crystal	space group	system	method	calculated band gap [eV]	experiment
LaFePtGe2	I-4m2	-1.5% biaxial strain in the (001) plane	DFT-PBE	0.00	-
manganese metatitanate-I	-	-	DFT-PBE	1.51	-
ordered Si0.5Ge0.5	P3m1	at 1 GPa	GW (G0W0@PBEsol)	0.82	Si0.5Ge0.5 (alloy, amorphous): optical gap 1.43 eV (film, hydrogenated a-Si,Ge:H, about 50 at.% Ge, magnetron sputtered, Tauc plot)
LuIn2Ga	P4/mmm	+0.8% uniaxial strain along [100]	DFT-PBEsol	0.00	-
TaNbW2	P2/m	-	optB88-vdW	0.00	-
fluorite HfH2	Fm-3m	-	rSCAN	0.00	-
LuInTa2O8	P2	+3% biaxial strain in the (001) plane	HSE06@PBE	5.34	-
wurtzite zinc(II) sulfide	P63mc	-	HSE06@PBE	3.46	band gap 3.89 eV (2H)
WMoN	R3m	at 1.5 GPa	DFT-PBE	0.00	-
GeSi2N4	P21/m	-1% biaxial strain in the (001) plane	PBE0@PBE	5.91	-
RhO2	P42/mnm	+2.25% uniaxial strain along [110]	DFT-PBEsol	0.00	-
AlB7N8	Cm	+3% biaxial strain in the (001) plane, other dimensions held	DFT-PBE	3.69	-
HgZn2S2Se	P3m1	-	WC	0.00	-
ordered Sr0.5Ca0.5O	P-6m2	-	GW (G0W0@PBE)	4.81	-
Ga2AlN3	P3m1	+1.6% biaxial strain in the (10-10) plane, other dimensions held	HSE06@PBE	3.36	Ga2AlN3 (alloy, P63mc): band gap 4.09 eV (film, photoluminescence peak)
GdPtHgCd	F-43m	+0.8% uniaxial strain along [111]	DFT-PBE	0.00	-
TaNb3V2N6	P3m1	+1.5% biaxial strain in the (0001) plane	DFT-PBEsol	0.00	-
CaTiAsCl	Pmm2	-	revPBE	0.00	-
Nb2S2SeTe	P3m1	on the lattice of Mo2S2SeTe	DFT (LDA)	0.00	-
Ba8As4OH2	I4/mmm	+1% uniaxial strain along [001]	DFT-PBE	0.77	-
HfZrO4	I-4m2	-	DFT-r2SCAN	4.62	-
WRuSi	F-43m	-	DFT-PBEsol	0.00	-
beta-tridymite silicon(IV) oxide	-	+1.2% biaxial strain in the (0001) plane	PBE0@PBE	7.87	unstrained SiO2 (amorphous, fused silica): band gap 9.0 eV (298 K)
NaLaZr2O6	P4/mmm	on the lattice of NaLaTi2O6	DFT-HSE06	4.90	-